DFT results

DFT-r2SCAN gives a thin film exposing the (100) face of Ga2V3 (thickness ≈ 10 Å, In substituted for the outermost Ga) a computed Eg of 0.00 eV.
DFT (LDA) predicts that the (110) surface of InAlSe2 [P-1] (14.1 Å film) has a computed Eg of 0.93 eV.
B3PW91 gives InAl2Cu4BS8 [C2] a computed Eg of 3.00 eV.
DFT-HSE06 predicts that Ga3InAl4N8 [Cm] has a computed Eg of 3.13 eV.
DFT-HSE06 gives Hg2Mg2SeS3 [Pm] a computed Eg of 1.85 eV.
DFT-HSE06 predicts that the (11-20) surface of Ti2RhN [R-3m] (7.3 Å film) has a computed Eg of 0.00 eV.
MS0 gives the (110) surface of Pd3Fr2Te4 [Fmmm] (11.9 Å thick film) (remark: doubtful: the gap is so narrow that the bands may be crossed or inverted) a computed Eg of 0.10 eV.
r2SCAN+D3(BJ)+SOC gives a free-standing 2D crystal of HgTeCl [P-1] (1L nanosheet) a computed Eg of 1.55 eV.
PBEsol+SOC predicts that ordered PuSe0.25S0.75 [Pm-3m] has a computed Eg of 0.00 eV.
mBEEF gives Ca4Co4SiGeN2 [C2/m] a computed Eg of 0.00 eV.
DFT-HSE06 gives Al3InAs3Sb [P3m1] a computed Eg of 1.07 eV.
DFT-PBEsol predicts that the (100) surface of tetragonal AgCsCl2 (12.4 Å thick film) has a computed Eg of 2.29 eV. When bulk AgCsCl2 (Cmcm) is measured, the optical gap is 4.17 eV (powder, UV-vis spectrum).
vdW-DF2 gives a free-standing 2D crystal of SbSe2 [P-3m1] (1L nanosheet) a computed Eg of 0.00 eV.
DFT-HSE06 predicts that the (110) surface of MgCN2 [I-42d] (15.8 Å thick film) (remark: doubtful: the cells may differ in a second way, such as a distortion that only some of them made, so their differences needn't come from the stated change) has a computed Eg of 5.34 eV.
DD-RSH-CAM predicts that Lu3La5Si8O28 [P1] has a computed Eg of 8.39 eV.
DFT-HSE06 gives WV2Si2 [P4/mbm] a computed Eg of 0.00 eV.